Computed values

When Ge incorporated on the Sn sublattice in tetragonal SnF2 [P4_12_12, #92] (1 in 8) is calculated with PBE0@PBE, the calculated maximum bandgap in the neighbourhood of the Fermi energy is 4.961 eV and the calculated electronic gap between occupied and empty levels is 4.961 eV. When a neutral Sb vacancy (site 4 of 6) in GaAl5Sb6 [Pm] (24-atom cell) is calculated with GGA-PBEsol, the average outward breathing displacement of the defect's nearest neighbours is -0.221 angstrom and the greatest distance moved by any host atom is 0.855 angstrom. When a (10-10) slab of trigonal RuAl2 [P-3m1, #164] (4.9 Å film) is calculated with GGA-PBE, the DOS near EF (about ±0.2 eV) is 0.630 states/eV per atom. We ran revPBE+D3 on a (110) slab of rutile GeO2 [P4_2/mnm, #136] (6.3 Å film) and found that its ionization potential is 7.87 eV. We ran GGA-PBEsol on a (100) slab of monoclinic CrPAs [C2/m, #12] (3.6 Å film) (remark: doubtful) and found that its E_vac − EF is 4.59 eV. We ran DFT-LDA on monoclinic ordered In0.25Ga0.75Se [Cm, #8] and found that its reciprocal of the direction-averaged inverse hole effective mass is 0.117 m_0. We ran GGA-PBEsol on monoclinic CuHfZr [C2/m, #12] and found that its calculated density is 9.987 g/cm³, its average nearest-neighbor distance is 2.624 angstrom, its lattice constant a is 10.35 angstrom, its cell parameter along the b axis is 3.197 angstrom, its cell length c is 8.015 angstrom and its β angle of the conventional unit cell is 123.3 degrees. We ran PBEsol+D3(BJ) on rock-salt SrSe and found that its volume per atom is 28.7 Å³/atom. Experiment gives SrSe (Fm-3m) a volume of 30.23 Å³/atom (diffraction). When a (110) slab of L10-ordered MnGa (11.3 Å film) is calculated with GGA-PBEsol, the net magnetization is 1.29 μ_B/atom. When 2H-WS2 is calculated with HSE06@PBE, the calculated band gap Eg is 1.47 eV. In experiments on it, the band gap is 1.35 eV (2H, single crystal, 300 K, indirect, optical absorption). We ran GGA-PBEsol on a neutral N vacancy in WTiN2 [P-3m1] (36-atom cell) and found that its DOS near EF (about ±0.4 eV) is 0.357 states/eV per atom. We ran r²SCAN on a neutral Sr vacancy defect in tetragonal SrTiO3 [I4/mcm, #140] (40-atom cell, from the pure elements) and found that its formation energy is 9.61 eV. When orthorhombic HfZrTi2Si8 [Amm2, #38] is calculated with r²SCAN+D3(BJ)-ATM+SOC, the DOS near EF (about ±0.4 eV) is 0.247 states/eV per atom. We ran DFT-LDA on Sb incorporated on the Ge sublattice in monoclinic GeSi2N4 [P2_1/m, #11] (1 in 4) (remark: doubtful: it includes the strain energy of another functional's geometry) and found that its energy of substitution is 4.13 eV. When an atomically thin sheet of ordered MoS1.5Se0.5 is calculated with WC, the reciprocal of the direction-averaged inverse hole effective mass is 2.497 m_0. When rhombohedral CdZn4S4Te [R3m, #160] is calculated with GGA-PBE, the formation energy per atom is -0.65 eV per atom.